Task: estimate the HSE06 result for Ba₂La₄SO₇ (R3m, no. 160) (under biaxial strain of +3% in the (0001) plane).
Answer: calculated E_g^dir 4.622 eV, E_strained − E_unstrained 17.73 meV atom⁻¹ and half-trace of the in-plane stress tensor (compression negative) 4.258 GPa

Q: What does HSE06 give for Au₂CdHfSe₂Te₂ (Fmm2, no. 42)?
A: The calculated E_g^dir is 1.410 eV.

Task: estimate the evGW0@r²SCAN result for ordered In₀.₈Al₀.₂Sb (I4̄, no. 82).
Answer: calculated E_g^dir 0.714 eV

Task: estimate the PBE0-1/3 result for KBr2 (C2/m).
Answer: calculated E_g^dir 4.850 eV

Q: What does HSE06+D3(BJ) give for WMo3Se4Te4 (P3m1)?
A: The calculated E_g^dir is 0.792 eV.

Task: estimate the HSE06 result for NaLa2TaO6 (P21/c) (+3% uniaxial strain along [100], other dimensions held).
Answer: calculated E_g^dir 5.850 eV

Q: What does r2SCAN give for SrPb₂S₃ (P3̄m1, no. 164) (cell parameters taken from SrPb₂Se₃)?
A: The calculated E_g^dir is 1.657 eV.

Task: estimate the HSEsol result for AlB₂P₃ (P3m1, no. 156) (+0.75% [0001] uniaxial strain).
Answer: calculated E_g^dir 2.167 eV

Q: What does HSE06 give for LiLaSTe (P3m1, no. 156)?
A: The calculated E_g^dir is 3.563 eV.

Q: What does HSE06+D3(BJ) give for LuFClI (R3m, no. 160) (cell parameters taken from LaFClI)?
A: The calculated E_g^dir is 4.389 eV.

Q: What does DD-r²SCANH give for LaNaO₂ (R3̄m, no. 166) (cell parameters taken from LaCuO₂)?
A: The calculated E_g^dir is 3.883 eV.

Task: estimate the HSE06 result for Tl₂FBr (R3̄m, no. 166) (cell parameters taken from Cs₂FBr).
Answer: calculated E_g^dir 3.625 eV

Q: What does HISS+SOC give for Pb₃Zn₂Se₅ (R3m, no. 160) (cell parameters taken from Pb₃Zn₂S₅)?
A: The calculated E_g^dir is 0.920 eV.

Task: estimate the evGW0@r²SCAN result for antimonselite (Sb₂Se₃) (-3% biaxial (010) strain at constant perpendicular cell length).
Answer: calculated E_g^dir 1.325 eV
Measurements on unstrained Sb2Se3 (Pnma) find a smallest direct gap of 1.22 eV.

Task: estimate the SG4 result for Cu₂SiS₃ (Cmc2₁, no. 36) (uniaxial ε_[100] = +2%, ε_⊥ = 0).
Answer: calculated E_g^dir 1.500 eV
Measurements on unstrained Cu2SiS3 (Cc) find a band gap of 2.56 eV (powder).

Task: estimate the GLLB-SC result for AgAlSe₂ (P3m1, no. 156) (uniaxial ε_[11̄00] = +1.5%, ε_⊥ = 0).
Answer: calculated E_g^dir 2.010 eV
In the lab, unstrained AgAlSe2 (I-42d) shows a band gap of 2.55 eV.

Task: estimate the r2SCAN result for Pb₃CdS₄ (R3̄m, no. 166).
Answer: calculated E_g^dir 0.977 eV

Task: estimate the AK13 result for GaVO₄ (I4₁/amd, no. 141) (cell parameters taken from ScVO₄).
Answer: calculated E_g^dir 2.775 eV

Task: estimate the GLLB-SC result for Tl3TeBr (C2/m) (+1.5% biaxial strain in the (100) plane).
Answer: calculated E_g^dir 1.524 eV

Q: What does GLLB-SC give for SrCa₂NAs (P4/mmm, no. 123)?
A: The calculated E_g^dir is 1.754 eV.

Task: estimate the HSE06 result for MgCd2S3 (I-4m2) (+1.5% uniaxial strain along [001], other dimensions held).
Answer: calculated E_g^dir 2.708 eV

Task: estimate the r2SCAN result for Ge₃CO₈ (C2, no. 5).
Answer: calculated E_g^dir 4.753 eV

Task: estimate the HSE06 result for Fr₂RhF₅ (P4/mmm, no. 123) (under biaxial strain of -3% in the (001) plane).
Answer: calculated E_g^dir 2.543 eV and highest spin moment of any atom 0.005 Bohr magnetons

Task: estimate the HSE06 result for La2ScInO6 (R-3) (on the lattice of La2AlInO6).
Answer: calculated E_g^dir 6.478 eV